Simulation summary

Compound & Symmetry & System & expt. & Theory & Remark & Result \\
\hline
Cr2PtSe2Te4 & P3m1 & - & - & PBEsol & - & electronic DOS in a window of about ±0.2 eV centered on the Fermi energy 0.429 states/eV per atom; near-E$_{F}$ spin polarization 41.30 %; maximum spin magnetic moment on a single atom 2.720 μB \\
ordered Ba$_{0.5}$Sr$_{0.5}$HfO$_3$ & P4/mmm & at the lattice parameters of BaSrTi$_2$O$_6$ & - & HSEsol & - & calculated E$_{gap}$ 5.37 eV \\
AsIn$_{4}$P$_{2}$Sb & Pmm2, orthorhombic & +0.75% [010] uniaxial strain & - & GFN1-xTB (tight binding) & - & strain energy 0.231 meV/atom; axial stress under uniaxial loading (tensile positive) 0.381 GPa \\
CPVW & R3m, rhombohedral & - & - & PBE & - & ab-plane ρ × λ 10.95 10⁻¹⁶ Ω m²; bulk resistivity × MFP, c direction 18.35 10⁻¹⁶ Ω m² \\
F$_{12}$MnP$_{2}$ & I-42d, tetragonal & - & - & PBE+U & - & a-axis length 7.442 Å; c lattice constant 15.08 Å \\
CuNi$_{7}$C$_{2}$ (copper nickel carbide) & P4/mmm, tetragonal & - & - & AM05 & doubtful & DOS at E$_{F}$ 1.160 states/eV per atom \\
ordered PtGe$_{0.5}$Si$_{0.5}$ & P4/mmm, tetragonal & - & - & MACE-MPA-0 (machine-learned potential) & - & atomic volume 15.7 Å³ per atom \\
intermetallic MnFe$_{2}$Ga & I4/mmm, tetragonal & (001)-plane biaxial strain: +2.25% & - & MACE-MPA-0 (machine-learned potential) & - & strain energy 3.280 meV/atom; mean in-plane stress σ$_{∥}$ (positive = tensile) 2.146 GPa \\
zincblende aluminium antimonide & - & ε = +1% along [111], all other strain components zero & unstrained AlSb (zincblende, F-43m): smallest direct gap 2.3 eV (295 K, critical point E0, electroreflectance) & PBE+D3 & - & calculated smallest valence-to-conduction band gap at the same k-point 1.357 eV \\
PtCu3 & Pm-3m & - & - & PET-OMAD-S (machine-learned potential) & - & polycrystalline longitudinal sound velocity 4.509 km/s; transverse elastic wave velocity in the polycrystal 2.144 km/s; θ$_{D}$^el 310.9 K \\
C$_{3}$Si$_{2}$Ta & P3m1, trigonal & - & - & PBEsol & - & calculated density 6.526 g/cm3; mean NN distance 1.931 Å; a-axis length 3.160 Å; c lattice constant 16.08 Å; mean distance between the tantalum site and the 4 closest atoms 2.065 Å \\
PbMgS$_{2}$ (lead magnesium sulfide) & P3m1, trigonal & - & - & PET-OMat-S (machine-learned potential) & - & lowest optical phonon frequency at Γ (imaginary shown as negative) 39.18 cm⁻¹ \\
HfN$_{8}$Si$_{5}$ & Pm, monoclinic & - & - & PBE & - & m$_{e}$* 0.94 m_e \\
B2 AuMg & Pm-3m & - & volume 17.48 Å³/atom (diffraction) & PBEsol & - & atomic volume 17.5 Å³ per atom \\
Ru4GeSi3 & P21 & - & - & PBE & - & E$_{form}$ -0.53 eV/atom \\
NaSb (sodium antimonide) & F-43m, cubic & - & - & MS2 & - & electronic DOS in a window of about ±0.2 eV centered on the Fermi energy 1.928 states/eV per atom; average Fermi velocity 3.081 10⁵ m/s \\